DFT results

ordered SrHf0.5Ti0.5O3 [#38] | SevenNet-l3i5 (machine-learned potential) | atomic volume 13.4 Å³/atom
ordered GaP0.25As0.75 [#7], +2% biaxial strain in the (010) plane | PET-OMat-S (machine-learned potential) | atomic volume 23.8 Å³/atom
ordered Ge0.5Si0.5O2 [#65] | GGA-PBE | atomic volume 8.9 Å³/atom
ZrGeTe [#129] | PBE+D3(BJ) | atomic volume 21.1 Å³/atom; vs lab value: volume = 21.42 Å³/atom (diffraction)